DFT results

compound  symmetry  system  method  remark  result  lab value
triclinic Ca5V5O14  P1, No. 1  -  DFT (r2SCAN)  -  magnetization M 0.29 μ_B/atom  -
trigonal Sc2InN3  P-3m1, No. 164  -1% uniaxial strain along [0001]  DFT (LDA)  -  CBM effective mass 0.52 m₀  -
monoclinic SnGe2Se3  Cm, No. 8  -0.8% biaxial strain in the (001) plane  DFT-PBE  -  strain energy E_s 0.711 meV atom⁻¹; direction-averaged in-plane stress σ_ip (positive for tension) -0.409 GPa  -
tetragonal CuAgIn5Sn  P4mm, No. 99  at 1.5 GPa  DFT (r2SCAN)  -  cell length a 3.165 angstrom; c-axis length 17.68 angstrom; crystal density 8.104 g/cm3; mean nearest-neighbour distance 2.974 angstrom; min. Cu–1NN distance 2.806 angstrom; largest Cu–ligand distance in the first coordination shell 2.810 angstrom  -
cubic ZnTiIr2  Fm-3m, No. 225  -1.6% biaxial strain in the (111) plane  PET-OMAD-S (machine-learned potential)  -  lowest zone-center optical phonon frequency (negative if imaginary) 167.2 1/cm  -
orthorhombic Cr4CN3  Pmmm, No. 47  -  DFT-PBEsol  -  formation energy per atom -0.37 eV per atom  -
Hf2ZrCr2N5  I4/mmm  -  vdW-DF  doubtful: it includes the strain energy of another functional's geometry  formation energy per atom -1.41 eV per atom  -
cubic La2FeAlO6  Fm-3m, No. 225  -  DFT-PBEsol  -  formation energy per atom -2.93 eV per atom  -
rhombohedral LaLuCO  R3m, No. 160  +3% uniaxial strain along [0001], other dimensions held  DFT-PBEsol  doubtful: the gap is so narrow that the bands may be inverted  CBM effective mass 0.57 m₀  -
tetragonal Mg2CdZnO4  P4mm, No. 99  -  PW91  -  CBM effective mass 0.25 m₀  -
cubic ScAlO3  Pm-3m, No. 221  -  revTPSS  -  calculated band gap E_g 1.53 eV  -
Ge3Si5  Cm  -  DFT-PBEsol  -  volume 21.0 A^3/atom  -
InTiO3  Pm-3m  -  MACE-MPA-0 (machine-learned potential)  -  formation energy per atom -2.20 eV per atom  -
tetragonal PbHfO2S  P4/mmm, No. 123  -  DFT-PBE  -  CBM effective mass 0.17 m₀  -
tetragonal Ba2LaMn2O7  I4/mmm, No. 139  -  DFT (r2SCAN)  -  maximum spin magnetic moment on a single atom 3.360 μB  -
monoclinic CdCo3O4  Pm, No. 6  -  DFT-PBE  not the ground state  formation energy per atom -0.68 eV per atom  -
tetragonal Ge2ZnO3  P4mm, No. 99  -  DFT (LDA)  -  volume 13.5 A^3/atom  -
WMoRu2Co4  Amm2  +1% biaxial strain in the (001) plane  DFT-PBEsol  -  largest Co–ligand distance in the first coordination shell 2.665 angstrom; lattice strain Δd/d_0 of the (001) planes -0.684 %  -
orthorhombic Sr3TiRu2O9  Cmmm, No. 65  +2.25% uniaxial strain along [100]  SevenNet-0 (machine-learned potential)  -  strain energy E_s 3.247 meV atom⁻¹; applied uniaxial stress (σ > 0 for tension) 3.690 GPa  -
hexagonal SnTe  P-6m2, No. 187  -  DFT (LDA)  -  volume 29.8 A^3/atom  SnTe (Fm-3m): volume = 31.55 Å³/atom (diffraction)
monoclinic TiSi2O6  C2, No. 5  on the lattice of Si2GeO6  DFT-PBE  doubtful  CBM effective mass 4.55 m₀  -
cubic In2O  Pn-3m, No. 224  -  MACE-MPA-0 (machine-learned potential)  without LO-TO splitting  highest optical phonon frequency at Γ 236 1/cm  -
InBi  Pmmn  -2% biaxial strain in the (001) plane  DFT-PBEsol  -  cell length a 5.438 angstrom; unit-cell parameter b 6.077 angstrom; c-axis length 3.451 angstrom; crystal density 9.430 g/cm3; mean nearest-neighbour distance 3.039 angstrom; min. In–1NN distance 3.039 angstrom  -
TiSnSe4  -  two-dimensional crystal, +4% biaxial strain in its plane  DFT-PBE  doubtful  average DOS within approximately ±0.2 eV of the Fermi level 0.314 states/eV per atom  -